DFT results

PBE0@PBE predicts that the (010) surface of Lu2Se3 (space group Immm) (8.3 Å film) has a calculated band gap of 3.15 eV.

r2SCAN gives the (010) surface of PdIn2 (space group I4/mmm) (5.5 Å film) a mean nearest-neighbour distance of 2.865 angstrom, a film thickness measured between the outermost atomic centers of 3.919 angstrom and a minimum interatomic distance of 2.787 angstrom.

r2SCAN gives a neutral Al-site vacancy (V_Al) in cubic spinel zinc aluminum sulfide (28-atom cell) a calculated largest energy gap near the Fermi level of 2.464 eV and a calculated energy gap between occupied and unoccupied states of 0.000 eV. Experimentally, undoped ZnAl2S4 (Fd-3m) has a band gap of 3.5 eV (single crystal, 300 K, optical absorption edge).

PBE gives the (0001) β-trisilicon tetranitride surface (space group P63/m) (4.4 Å film) an electron affinity (EA) of 4.62 eV. In the lab, Si3N4 (amorphous) shows an electron affinity of 2.1 eV.

PBE gives a neutral Mg-on-Ge antisite (site 2 of 2) in MgZnGe2O6 (space group R3) (40-atom cell) an average outward breathing displacement of the defect's nearest neighbours of 0.122 angstrom and a largest displacement of a host atom of 0.252 angstrom.

PBE gives the (100) PdPtSi2 surface (space group Pmn21) (7.1 Å film) an E_surf of 1.38 J m⁻².

PBE+D3(BJ) predicts that a 2D form of monoclinic indium(II) selenide (space group C2/m) (3 layers) has a calculated minimum direct energy gap of 1.518 eV. As measured, bulk InSe (rhombohedral, R3m) has a smallest direct gap of 1.35 eV.

PBE predicts that substitutional Ni on the Pd site (Ni_Pd) (next to 12 Pd) in Pd2Pt (space group P-3m1) (1 in 16) has a cell parameter a of 2.776 angstrom, a cell parameter along the c axis of 13.70 angstrom, a mean dopant–neighbour distance over the 12 closest atoms of 2.754 angstrom and a lattice volume change on a per-atom basis of -0.884 %.

r2SCAN predicts that the (11-20) ordered HgSe0.5Te0.5 surface (space group P3m1) (9.1 Å film) has a calculated minimum direct energy gap of 0.952 eV.

PBE gives a neutral Al-on-P antisite defect (Al_P) (next to 1 Ga and 3 In) in AlGaIn4P6 (space group Pm) (24-atom cell) an average outward breathing displacement of the defect's nearest neighbours of 0.087 angstrom and a largest displacement of a host atom of 0.160 angstrom.

PBE+D3 gives a neutral Cu-site vacancy (V_Cu) in ordered CuGa0.5Al0.5O2 (space group P-3m1) (under -1.2% of biaxial strain in the (0001) plane, 32-atom cell, from the pure elements) (remark: doubtful: it includes the strain energy of another functional's geometry) an E_f of 1.24 eV.

PBE gives the (100) surface of WMnAs (space group P4/nmm) (7.5 Å film) (remark: doubtful) a mean nearest-neighbour distance of 2.475 angstrom, a film thickness measured between the outermost atomic centers of 6.082 angstrom and a minimum interatomic distance of 2.401 angstrom.